Computed values

| compound | system | theory | cell parameter a [Å] | c-axis length [Å] | density ρ [g/cm³] | avg. NN distance r_NN [Å] | shortest center-to-vertex distance in the Ge coordination polyhedron [Å] | first-shell Ge bond distance (max.) [Å] | experimental value |
|---|---|---|---|---|---|---|---|---|---|
| lonsdaleite Ge | +2% uniaxial strain along [11-20] | PBE | 4.064 | 6.674 | 4.995 | 2.492 | 2.492 | 2.507 | Ge (P63/mmc): a = 3.986, c = 6.577 Å (nanostructure, synchrotron X-ray diffraction); unstrained Ge (fcc, Fd-3m): density = 5.32 g/cm³ (293 K) |